Simulation summary

1. trigonal IrRhCo8 (space group P3m1), -0.75% equibiaxial strain in (0001): DFT-PBE strain normal to the (0001) plane 0.437 %
2. monoclinic MgCd3Te4 (space group Cm), +2.4% equibiaxial strain in (010): DFT-PBEsol lattice constant a 17.32 Å, lattice constant b 4.467 Å, lattice constant c 8.088 Å, density 5.234 g/cm³, mean distance to the nearest neighbour 2.814 Å, shortest distance from Cd to its first shell of neighbours 2.817 Å
3. MoCo (space group R-3m), -0.75% biaxial strain in the (0001) plane: EAM (force field) energy relative to the unstrained cell 1.203 meV/atom, mean in-plane stress, positive in tension -1.878 GPa
4. rhombohedral CoAg2Al (space group R-3m): EAM (force field) bulk modulus 134 GPa
5. orthorhombic BiSbO4 (space group Cmmm), +2.4% [001] uniaxial strain, lateral dimensions fixed: HSE06@PBE computed band gap 1.65 eV
6. monoclinic Ba4InNbO8 (space group C2/m): GLLB-SC (remark: doubtful) mean electron mass 2.11 electron masses
7. cubic CoSi (space group Fm-3m): DFT-PBE density 5.707 g/cm³, mean distance to the nearest neighbour 2.331 Å, lattice constant a 4.661 Å, shortest distance from Co to another atom 2.331 Å [observed: CoSi (cubic, P213): density 6.6 g/cm³]
8. hexagonal WP (space group P6_3/mmc): PET-OMat-S (machine-learned potential) volume 18.0 Å³ per atom [observed: WP (Pnma): volume 14.39 Å³/atom (diffraction)]
9. Sn2Se3Te (space group P3m1): PBE+D3(BJ) density 6.465 g/cm³, mean distance to the nearest neighbour 2.867 Å, lattice constant a 3.889 Å, lattice constant c 23.61 Å, mean distance from the Sn site to its 6 nearest neighbours 2.889 Å
10. zincblende BP (space group F-43m): DFT-PBEsol static permittivity 9.5 [observed: static permittivity 11]
11. TaNbO5 (space group Pmn21), +0.5% uniaxial strain along [010]: DFT (LDA) energy relative to the unstrained cell 0.311 meV/atom, uniaxial stress, positive in tension 1.776 GPa
12. orthorhombic Hf2TaNbC4 (space group Imma), Imma atomic arrangement with 46% mixed pairs: PET-MAD-S 1.6 (machine-learned potential) volume 11.7 Å³ per atom
13. rhombohedral Co7NiSi8 (space group R3), +1.5% equibiaxial strain in (0001): DFT-PBEsol strain normal to the (0001) plane -1.070 %
14. rhombohedral Hf5CN4 (space group R-3m), -1.2% equibiaxial strain in (0001): DFT-PBEsol volume 11.4 Å³ per atom
15. MnSnNSb (space group P3m1): DFT (r2SCAN) mean Fermi velocity 4.405 10⁵ m/s, largest spin moment on one atom 3.464 μB
16. rhombohedral Li2NbBiO6 (space group R3): PET-OMat-S (machine-learned potential) volume 12.4 Å³ per atom